Within PBEsol+SOC, B33 ZrNi [Cmcm] is found to have a calculated band gap of 0.00 eV. In the lab, it shows a band gap of 0 eV (CrB type, a metal, no gap).
Within PBE, cubic SrF2 (at 5 GPa) is found to have an average volume per atom of 15.7 Å3/atom. When SrF2 (Fm-3m) at ambient pressure is measured, the volume is 15.54 Å³/atom (diffraction).
Within AM05, GaBPSb [P3m1] is found to have an average volume per atom of 19.0 Å3/atom.
Within r2SCAN, TaB [Cmcm] is found to have an intrinsic resistivity at 300 K of 9.1 μΩ·cm. Experimentally, TaB (Cmcm) has a resistivity of 100 μΩ cm (293 K).
Within PET-OMAD-S (machine-learned potential), AlB2-type ScB2 (at 20 GPa) (remark: without LO-TO splitting) is found to have a highest phonon wavenumber at q = 0 (without LO–TO splitting) of 876 cm-1.
Within AM05, CsCl-type ScAg is found to have an average volume per atom of 19.3 Å3/atom. Measurements on it find a volume of 19.86 Å³/atom (diffraction).
Within PBEsol, cubic HgTe [F-43m, No. 216] is found to have a Voigt–Reuss–Hill shear modulus of 13.77 GPa, a Young's modulus (Voigt–Reuss–Hill average) of 37.28 GPa, an elastic stiffness coefficient c11 of 52.74 GPa, an elastic stiffness coefficient c12 of 37.44 GPa, an elastic stiffness coefficient c44 of 20.39 GPa and a maximum phonon frequency at Γ (simulation cell) of 133.8 cm-1. Experimentally, HgTe (F-43m) has a shear modulus of 14.7 GPa, a Young's modulus of 39.4 GPa (290 K, Hill average from single-crystal stiffnesses), a C11 of 53.6 GPa (cubic), a C12 of 36.76 GPa (single crystal, 290 K, ultrasonic) and a C44 of 21.16 GPa (single crystal, 290 K, ultrasonic).
cubic CoCuGa2 [Fm-3m, No. 225] was studied in PBEsol, where its elastic stiffness coefficient c44 equals 88.07 GPa, its Drude plasma energy ħω_p averaged over directions equals 6.321 eV, its directionally averaged resistivity–mean free path product equals 7.656 10⁻¹⁶ Ω m² and its Hill-averaged Poisson ratio equals 0.385.